Calculated properties

According to r²SCAN, CoGeTeO6 (space group P312) has an energy of formation of -1.33 eV per atom.
According to r2SCAN+D4, AlGeTe (space group R-3m) has a volume of 28.4 Å³ per atom.
At the r²SCAN level, niobia (Nb2O5) (space group P21/c) shows a theoretical band gap of 2.26 eV. When Nb2O5 (phase not stated) is measured, the band gap is 3.48 eV.
According to r²SCAN, Sc2LaSrO5F (space group Cmc21) has a net moment of 0.00 μB per atom.
According to r²SCAN, Pd7IrS8 (space group P-4) has a theoretical band gap of 0.16 eV.
According to r2SCAN+rVV10, YLu2Ba3Li2NaO9 (space group C2221) has a shear modulus of 52 GPa and a Young's modulus of 133 GPa.
According to r²SCAN, AlScMgCa2SiS8 (space group P21/m) has an energy of formation of -1.76 eV per atom.
According to r2SCAN+D4, the (100) surface plane of As2Se2S (space group Pnma) has a surface energy of 0.16 J/m².
At the r²SCAN level, BiGaO3 (bismuth gallium oxide) (space group Cmc21) shows an electrons' distance to the next band at their edge of 0.19 eV, a holes' least distance to the next band, among the states near their edge of 0.16 eV, a hole mass in the lightest direction of 1.83 mₑ, a hole mass in the heaviest direction of 4.74 mₑ, a distance from the holes' edge to the other spin's of 0.00 eV and a holes' distance to the next band at their edge of 0.38 eV.
According to r²SCAN, Ca13Cd4O17 (calcium cadmium oxide) (space group P4/mmm) has an energy of formation of -2.70 eV per atom.
According to r2SCAN+rVV10, D022 InPd3 has a volume of 15.8 Å³ per atom.
At the r2SCAN (on a learned potential's structures, which DFT didn't relax again where its forces were small, with any size correction from that potential's own relaxations) level, Ca3Ga2Te2O12 (space group I41/acd) (ion: Cu, by: interstitial, directions: 3) shows a migration barrier for interstitial Cu in all three directions of 4.48 eV.
At the r²SCAN level, zb-manganese monoarsenide shows a volume of 23.4 Å³ per atom. Experiment gives MnAs (Pnma) a volume of 16.73 Å³/atom (diffraction).
At the r²SCAN level, Ni6CuZnN2 (nickel copper zinc nitride) (space group Pm-3m) shows a volume of 10.2 Å³ per atom.
According to HSE06, SbSO4F3 (space group P213) has a theoretical least direct gap of 5.43 eV.
According to r2SCANh, Zn2NiFe3O8 (zinc nickel iron oxide) (space group C2/m) has a theoretical band gap of 1.32 eV.
According to r²SCAN, BaHf15O31 (barium hafnium oxide) (space group P1) has a volume of 12.0 Å³ per atom.
At the r²SCAN level, Ta2SbO6F3 (space group P-3c1) shows a net moment of 0.00 μB per atom.
According to HSE06+D3, Cd5S5H2BrCl (space group Cm) has a volume of 23.4 Å³ per atom.
At the r²SCAN level, the Ni-Cu-Zn compound NiCu4Zn4 (space group I4/mmm) shows a bulk modulus of 143 GPa.
According to r²SCAN, CuMg4V3O12 (copper magnesium vanadium oxide) (space group I-42d) has a theoretical band gap of 1.13 eV.
At the r2SCAN+rVV10 level, barium boride (BaB6) (space group Pm-3m) shows a shear modulus of 141 GPa and a Young's modulus of 323 GPa. Experimentally, BaB6 (Pm-3m) has a Young's modulus of 385 GPa (CaB6 type).
According to r2SCAN+U+rVV10, copper metagermanate (CuGeO3) (space group P21/m) has a shear modulus of 41 GPa and a Young's modulus of 104 GPa.
According to r²SCAN, Sc4As2O (space group I4/mmm) has a bulk modulus of 107 GPa.
At the r2SCAN+U+rVV10 level, the (001) surface plane of α-vanadium oxysulfate shows an ionization potential of 7.52 eV.
According to r²SCAN, Zr6Pb3C4 (space group P-6m2) has a density of 8.67 g/cm³, an energy above competing phases of 34 meV/atom, a cohesive energy of 6.41 eV/atom and a states at Fermi level of 0.23 per eV per atom.
According to PBEsol, Zr7ReN8 (zirconium rhenium nitride) (space group Fm-3m) has a bulk modulus of 282 GPa.
According to r2SCAN+rVV10, the Pd-Pb-Bi compound Pd3Pb3Bi4 (space group R-3) has a net moment of 0.00 μB per atom.
According to HSE06, ZnTaNbO6 (zinc tantalum niobium oxide) (space group Cm) has a theoretical least direct gap of 4.19 eV.
According to r2SCANh, MoNb7IrTi7La8O48 (space group P1) has a volume of 12.5 Å³ per atom.
At the r2SCAN+rVV10 level, HgNiF6 (mercury nickel fluoride) (space group R-3) shows a net moment of 0.00 μB per atom.
At the r2SCAN+rVV10, against HSE06's band edges level, an interstitial hydrogen atom (H_i) in K3BiTe3 (potassium bismuth telluride) (space group P213) shows a defect's donor level, below the conduction-band bottom of 0.97 eV, a defect's acceptor level, above the valence-band top of 1.40 eV and a defect's deepest level, from the nearer band edge of 0.97 eV.